First-principles data

At the HSE06 level, LiZr2Ir2CuSn2 (space group #160) shows a computed least direct gap of 1.03 eV.
According to HSE06, Ca3Ta2Nb4O12 (space group Pmm2) has a computed least direct gap of 2.40 eV.
At the HSE06 level, BiO2 (space group #216) shows a computed least direct gap of 0.49 eV. In the lab, BiO2 (C2/c) shows an optical gap of 2.0 eV (at an unstated temperature).
According to HSE06, Cs2Tl2PdSn2Te9 (space group #69) has a computed least direct gap of 0.89 eV and a computed band gap with spin-orbit coupling of 0.52 eV.
According to HSE06, ZrTiS6 (space group Pm) has a computed least direct gap of 1.49 eV.
According to HSE06, NbTeI3 (space group #13) has a computed least direct gap of 1.27 eV.
According to HSE06, SbSiTe3 (space group R-3) has a computed least direct gap of 1.32 eV, a density of 5.07 g/cm³ and an energy above competing phases of -11 meV/atom. When it is measured, the band gap is 0.6 eV (powder, optical absorption edge).
At the r2SCANh level, Bi2FeGaO6 (space group R3) shows a computed least direct gap of 3.19 eV, a computed band gap with spin-orbit coupling of 3.03 eV, a density of 8.64 g/cm³ and an energy above competing phases of 44 meV/atom.
At the HSE06 level, ZrTiIr2As2 (space group P-4m2) shows a computed least direct gap of 1.42 eV, a density of 10.41 g/cm³ and an energy above competing phases of 12 meV/atom.
At the HSE06 level, Cs3Bi7 (space group #19) shows a computed least direct gap of 0.49 eV.
According to HSE06, Cs2Te3 (space group #36) has a computed least direct gap of 1.26 eV and a computed band gap with spin-orbit coupling of 1.10 eV.
According to HSE06, Si3C2S2 (space group #137) has a computed least direct gap of 1.61 eV.
According to HSE06, ZnS (space group #186) has a computed least direct gap of 3.29 eV, a density of 4.05 g/cm³ and an energy above competing phases of -604 meV/atom. Experiment gives ZnS (hexagonal, P63mc) a density of 4.09 g/cm³. Experiment gives ZnS (β, F-43m) a band gap of 3.54 eV (300 K).
At the HSE06+D3 level, (S4)(S6)(As4O6)2 (space group #8) shows a computed least direct gap of 1.47 eV, a density of 3.03 g/cm³ and an energy above competing phases of 86 meV/atom.
According to HSE06, Rb3Zn7TlSn6Sb10 (space group R3c) has a computed least direct gap of 0.94 eV, a density of 5.65 g/cm³ and an energy above competing phases of 15 meV/atom.
At the HSE06 level, LiGa2SnSb (space group R3m) shows a computed least direct gap of 0.13 eV.